{"compound": "AlN", "space_group": "R3m", "system": "+1.6% uniaxial strain along [0001]", "lab value": "unstrained AlN (P63mc): density = 3.3 g/cm³ (ceramic, 99% purity)", "method": "DFT-r2SCAN", "cell length a [Å]": 3.086, "c-axis lattice parameter [Å]": 38.25, "D_calc [g/cm³]": 3.235, "mean NN distance [Å]": 1.893, "smallest first-neighbour distance of nitrogen [Å]": 1.891, "longest center-to-vertex distance in the N coordination polyhedron [Å]": 1.916}
{"compound": "tetragonal ordered CdSe₀.₅Te₀.₅", "space_group": "I4̄2d", "system": "at 1 GPa", "method": "DFT-HSE06", "calculated minimum direct band gap [eV]": 1.469}
{"compound": "BeZn4SeTe4", "space_group": "Imm2", "method": "DFT-PBEsol", "frequency of the lowest Γ-point optical mode (negative values denote imaginary frequencies) [cm^-1]": 44.07, "mean clamped-ion dielectric constant": 8.456, "long-wavelength refractive index n_∞ averaged over polarisation directions": 2.908}
{"compound": "tetragonal ZrGeSb", "space_group": "P4/nmm", "method": "DFT-r2SCAN", "remark": "without LO-TO splitting", "ω_max(Γ) [cm^-1]": 215}
{"compound": "BaScSe2F", "space_group": "P4/mmm", "method": "PET-MAD-S 1.6 (machine-learned potential)", "bulk modulus K [GPa]": 62}
{"compound": "rhombohedral RbCl", "space_group": "R3m", "lab value": "RbCl (Fm-3m): highest zone-centre phonon = 118 cm⁻¹ (film, far-infrared transmission)", "method": "PET-OMAD-S (machine-learned potential)", "remark": "without LO-TO splitting", "ω_max(Γ) [cm^-1]": 147}
{"compound": "monoclinic Au₂GeS₃", "space_group": "Cc", "method": "vdW-DF-cx", "remark": "doubtful: the gap is so narrow that the bands may be inverted", "electron effective mass [m₀]": 0.16}
{"compound": "Sc2InGaN4", "space_group": "R3m", "method": "CAM-B3LYP", "calculated bandgap energy [eV]": 5.46}
{"compound": "B-type Sc₂O₃", "lab value": "Sc2O3 (Ia-3): volume = 11.96 Å³/atom (diffraction)", "method": "PET-MAD-S 1.6 (machine-learned potential)", "mean atomic volume [Å^3/atom]": 11.1}
{"compound": "tetragonal PbMg₄SeTe₄", "space_group": "I4/mmm", "method": "DFT (LDA)", "mean atomic volume [Å^3/atom]": 26.1}
{"compound": "Sr3Ga2SnSi", "space_group": "Imm2", "system": "+2.25% shear strain between [001] and [100]", "method": "DFT-HSE06", "calculated bandgap energy [eV]": 0.00}
{"compound": "HfIn2Pt2", "space_group": "C2/m", "method": "DFT (LDA)", "density of states N(E) averaged over approximately E_F ± 0.4 eV [states/eV per atom]": 0.368}
{"compound": "rhombohedral Ti₂Pt₂GeSi", "space_group": "R3m", "method": "DFT (LDA)", "mean atomic volume [Å^3/atom]": 16.7}
{"compound": "orthorhombic Hf₂SnSiO₈", "space_group": "Cmm2", "method": "DFT-r2SCAN", "remark": "without LO-TO splitting", "ω_max(Γ) [cm^-1]": 828}
{"compound": "monoclinic CaGe₄O₉", "space_group": "C2", "system": "-0.5% biaxial strain in the (010) plane", "method": "DFT-r2SCAN", "frequency of the lowest Γ-point optical mode (negative values denote imaginary frequencies) [cm^-1]": 102.7, "mean clamped-ion dielectric constant": 3.272, "long-wavelength refractive index n_∞ averaged over polarisation directions": 1.809}
{"compound": "AlB2-type NbB₂", "method": "PBEsol+DMFT", "maximum dynamically screened moment of a d shell in the paramagnetic state [Bohr magnetons]": 0.079, "largest instantaneous d-electron local moment [Bohr magnetons]": 1.678, "quasiparticle mass enhancement": 1.062}